Computed values

fluorite-type CoSi₂ (Fm3̄m, cubic) by r²SCAN, from the Fermi surface → mean free-carrier plasma frequency ω_pl 6.54 eV [experiment: plasma energy = 5.8 eV (optical)]
CuTiGe (Pnma, orthorhombic) by r²SCAN+rVV10, from the Fermi surface → mean free-carrier plasma frequency ω_pl 2.56 eV
HfN (P6₃/mmc, hexagonal) by r²SCAN, from the Fermi surface → mean free-carrier plasma frequency ω_pl 2.55 eV [experiment: HfN (Fm-3m): plasma energy = 8.01 eV (film, 295 K, Drude-Lorentz fit to published optical spectra)]
Pb₃Sc (Pm3̄m, cubic) by r²SCAN, from the Fermi surface → mean free-carrier plasma frequency ω_pl 6.58 eV
BiLa₂Te₃ (P4̄m2, tetragonal) by r²SCAN+rVV10, from the Fermi surface → mean free-carrier plasma frequency ω_pl 4.71 eV
CaNaN₄ (I4₁/amd, tetragonal) by r²SCAN, from the Fermi surface → mean free-carrier plasma frequency ω_pl 2.19 eV
SbP (Fm-3m) by r²SCAN, from the Fermi surface → mean free-carrier plasma frequency ω_pl 5.69 eV
AuPdHf (I4mm, tetragonal) by r²SCAN, from the Fermi surface → mean free-carrier plasma frequency ω_pl 4.59 eV
ScZr5Be2B10 (Amm2) by r²SCAN, from the Fermi surface → mean free-carrier plasma frequency ω_pl 4.38 eV
TiGeTe (P4/nmm) by r²SCAN+rVV10, from the Fermi surface → mean free-carrier plasma frequency ω_pl 2.96 eV
In₂LiS₄ (Fd3̄m, cubic) by r²SCAN+rVV10, from the Fermi surface → mean free-carrier plasma frequency ω_pl 1.57 eV
HgSn4 (P6/mmm) by r²SCAN, from the Fermi surface → mean free-carrier plasma frequency ω_pl 8.54 eV
Au₆Y₂Li (I4/mmm, tetragonal) by r²SCAN, from the Fermi surface → mean free-carrier plasma frequency ω_pl 4.62 eV
AlZn₄Cu₅ (R3̄m, rhombohedral) by r²SCAN, from the Fermi surface → mean free-carrier plasma frequency ω_pl 8.79 eV
Lu₂SbSe (R3̄m, rhombohedral) by r²SCAN+rVV10, from the Fermi surface → mean free-carrier plasma frequency ω_pl 4.53 eV
rocksalt HfC by r²SCAN, from the Fermi surface → mean free-carrier plasma frequency ω_pl 3.74 eV